Calculated properties

## Au2F8Sb (space group #12), two-dimensional (2D) nanosheet, 1 layer
HSE06+D3(BJ) results
remark: doubtful: the k-mesh, or the interpolation on it, may be too coarse
density of states within about 0.2 eV of the Fermi level: 0.030 states/eV per atom

## AgCu2Sb2Sr (space group #164)
HISS results
density of states within about 0.2 eV of the Fermi level: 0.376 states/eV per atom

## Cu3Ni4Zn (100) (space group #139), 4.0 Å film
hybrid DFT (HSE06) results
magnetic moment: 0.41 μB per atom

## AlCoRuZr (space group #44)
DFT (PBEsol) results
elastic Debye temperature: 476.6 K

## VTa3NbC5 (space group R3m), neutral Ta vacancy (site 2 of 3), 40-atom cell
r²SCAN+D3(BJ)-ATM+SOC results
density of states within about 0.4 eV of the Fermi level: 0.317 states/eV per atom

## BaPb5HfO8 (space group Immm)
DFT (r2SCAN) results
formation energy: -1.86 eV per atom

## Pt5S8Se2 (space group P-3m1), As substituting for Se, 1 in 6
HSE06+D3(BJ) results
remark: doubtful: it includes the strain energy of another functional's geometry
substitution energy: 0.64 eV

## Cu2SmSn2 (100) (space group #129), 6.6 Å film
DFT (PBEsol) results
surface energy: 1.04 J/m²

## Pt2GeSi2 (space group P21/m), (100) surface, 11.9 Å film
v2-sregTM results
work function: 4.69 eV

## BHO4Zn2 (space group #4), Si at the B position (Si(B)), 12.5% Si
hybrid DFT (HSE06) results
calculated widest gap near the Fermi level: 2.331 eV
calculated gap between filled and empty levels: 2.087 eV
net spin moment of the cell: 1 μB
largest spin moment on one atom: 0.111 μB
expt.: undoped BHO4Zn2 (P21): band gap = 5.33 eV (powder, 295 K, diffuse reflectance)

## Hf2Ta3Nb3C8 (space group C2/m), Zr substituting for Hf, 1 in 4
hybrid DFT (HSE06) results
density of states within about 0.4 eV of the Fermi level: 0.259 states/eV per atom

## Ag6Au2Mn (100) (space group #12), 11.7 Å film
hybrid DFT (HSE06) results
magnetic moment: 0.50 μB per atom

## As4BiPY6 (space group #12)
DFT (r2SCAN) results
density of states within about 0.4 eV of the Fermi level: 0.104 states/eV per atom
energy of mixing from Y6As5Bi and Y6P5Bi in the C2/m structure: 0.768 meV/atom

## ordered GeS0.2Se0.6Te0.2 (space group #160)
HISS results
calculated smallest direct gap: 1.030 eV

## Ti3CoPd2 (space group P4/mmm), neutral Ti-on-Pd antisite, 24-atom cell, from the pure elements
MACE-MPA-0 (machine-learned potential) results
formation energy: 1.34 eV

## CaLa3Se4 (space group Pm-3m), neutral Se vacancy (next to 6 La), 32-atom cell, from the pure elements
hybrid DFT (HSE06) results
remark: doubtful: it includes the strain energy of another functional's geometry
formation energy: 4.65 eV

## YGaAl2 (space group P4/mmm), Tl substituting for Al, 1 in 16
LDA (VWN) results
density of states within about 0.4 eV of the Fermi level: 0.363 states/eV per atom

## AgInNi4 (space group #216), Fe at the Ni position (Fe(Ni)), 1 in 16
hybrid DFT (HSE06) results
density of states within about 0.4 eV of the Fermi level: 0.310 states/eV per atom
spin polarisation near the Fermi level: -18.64 %
net spin moment of the cell: 14.1 μB
largest spin moment on one atom: 3.350 μB

## PdPt4Ru (space group #123), neutral Pd-on-Ru antisite defect (Pd(Ru)), 54-atom cell
HSE12 results
density of states within about 0.4 eV of the Fermi level: 0.826 states/eV per atom

## Mo3Nb4Ru7 (space group #10), Ta at the Mo position (Ta(Mo)) (8-fold site), 1 in 6
hybrid DFT (HSE06) results
density of states within about 0.4 eV of the Fermi level: 0.404 states/eV per atom

## Hf2Se5SnTe (space group #8), neutral vacant Se site (Va(Se)) (site 4 of 5), 27-atom cell, from the pure elements
HSE06+D3(BJ) results
remark: doubtful: it includes the strain energy of another functional's geometry
formation energy: 2.13 eV

## Co3Ni2Si5 (space group #123)
PET-OMat-S (machine-learned potential) results
volume: 10.9 Å³ per atom

## AuCuZr (space group #187)
MACE-MPA-0 (machine-learned potential) results
remark: without LO-TO splitting
highest zone-center phonon: 204 cm⁻¹

## CoLaO3 (001) (space group #62), 10.8 Å film
hybrid DFT (HSE06) results
remark: doubtful: it includes the strain energy of another functional's geometry
surface energy: 1.23 J/m²

## Ir2Nb (101) (space group #141), 7.7 Å film
DFT (PBEsol) results
work function: 4.45 eV

## Ni3Sr2 (10-10) (space group #164), 14.0 Å film
AM05 results
remark: doubtful: it includes the strain energy of another functional's geometry
surface energy: 1.42 J/m²

## GaI5Na4 (space group #12)
DFT (PBEsol) results
calculated smallest direct gap: 3.062 eV

## CuF6NiSr (space group #5)
hybrid DFT (HSE06) results
largest spin moment on one atom: 1.794 μB

## cubic double perovskite Ba2HoO6Ta
PET-OMat-S (machine-learned potential) results
volume: 15.4 Å³ per atom

## NaFeGe2O6 (space group C2/c), (001) surface, 10.5 Å film
PBEsol+U results
remark: not the ground state
magnetic moment: 0.50 μB per atom

## Au3In3Sn (space group R-3)
hybrid DFT (HSE06) results
density of states within about 0.4 eV of the Fermi level: 0.344 states/eV per atom

## rhombohedral Ba2BiO6Ta, Cd at the Bi position (Cd(Bi)), 1 in 7
DFT (r2SCAN) results
lattice constant a: 6.063 Å
lattice constant c: 14.69 Å
mean distance from the doped site to its 6 nearest neighbours: 2.313 Å
change in volume per atom: -1.188 %